{"formula": "Ca4H6BrCl", "sg": "C2/m, No. 12", "case": "+3% uniaxial strain along [010], other dimensions held", "xc": "PBEsol", "remark": "doubtful", "average electron effective mass [m0]": 0.58}
{"formula": "AgAlHBr3", "sg": "P1, No. 1", "xc": "r2SCAN", "average electron effective mass [m0]": 1.20}
{"formula": "Au2CdGeSe2Te2", "sg": "Fmm2, No. 42", "xc": "SevenNet-0 (machine-learned potential)", "remark": "without LO-TO splitting", "ω_max(Γ) [cm^-1]": 186}
{"formula": "Na2InBiCl6", "sg": "R3", "xc": "PET-OMat-S (machine-learned potential)", "bulk elastic modulus [GPa]": 17}
{"formula": "Sr2Pd3AgBi4", "sg": "P-4m2, No. 115", "xc": "PBEsol", "lowest zone-center optical phonon frequency (negative if imaginary) [cm^-1]": -25.25}
{"formula": "Nb4W3Mo2", "sg": "P-3m1", "xc": "r²SCAN+SOC", "formation energy from the elements [eV per atom]": -0.08}
{"formula": "ScIrCoB2", "sg": "I-4m2", "xc": "r²SCAN+rVV10", "formation energy from the elements [eV per atom]": -0.67}
{"formula": "Co5Pd4Ni", "sg": "P3m1, No. 156", "xc": "OFR2", "mean density of states in a window of roughly ±0.2 eV centred on E_F [states/eV per atom]": 0.949, "spin polarization near E_F [%]": -67.89, "maximum local spin moment [μB]": 1.977}
{"formula": "AlCo3", "sg": "Pm-3m, No. 221", "case": "+3% biaxial strain in the (001) plane", "xc": "HLE17", "mean density of states in a window of roughly ±0.2 eV centred on E_F [states/eV per atom]": 0.598, "average band velocity magnitude at E_F [10⁵ m/s]": 3.252, "spin polarization near E_F [%]": -48.65, "maximum local spin moment [μB]": 1.513}
{"formula": "Pb4SSe2Te", "sg": "C2/m", "case": "+1.5% biaxial strain in the (001) plane", "xc": "PBEsol", "remark": "doubtful", "harmonic mean of the directional hole effective masses [m0]": 0.118}
{"formula": "NiTa2Cl12", "sg": "P-1, No. 2", "case": "-2.4% uniaxial strain along [100]", "xc": "rVV10", "remark": "doubtful", "harmonic mean of the directional hole effective masses [m0]": 3.701}
{"formula": "V3B4", "sg": "Immm, No. 71", "case": "at 2 GPa", "xc": "r²SCAN-L", "average volume per atom [A^3/atom]": 8.4, "experiment": "V3B4 (Immm) at ambient pressure: volume 8.52 Å³/atom (diffraction)"}
{"formula": "Fe5Ge2", "sg": "Ibam, No. 72", "case": "-1% biaxial strain in the (001) plane", "xc": "PBEsol", "maximum first-shell Fe–neighbour separation r_max [Å]": 2.822, "strain along the (001) plane normal [%]": 1.107}
{"formula": "C8H6N2O2Te4", "sg": "P-1, No. 2", "case": "at 1.5 GPa", "xc": "PBEsol+D3", "mean density of states in a window of roughly ±0.4 eV centred on E_F [states/eV per atom]": 0.076}
{"formula": "HfZn7", "sg": "Fm-3m, No. 225", "xc": "HSE06", "mean density of states in a window of roughly ±0.2 eV centred on E_F [states/eV per atom]": 0.330}
{"formula": "ordered Mg0.4Hg0.6Se", "sg": "I-4m2, No. 119", "xc": "PBEsol", "elastic stiffness coefficient c33 [GPa]": 56.32, "elastic stiffness coefficient c44 [GPa]": 20.93, "optical transition energy (median) [eV]": 3.459, "Poisson's ratio from the Hill-averaged bulk and shear moduli": 0.367, "polycrystalline longitudinal elastic wave velocity v_l [km s⁻¹]": 3.315, "polycrystalline transverse sound velocity [km s⁻¹]": 1.518}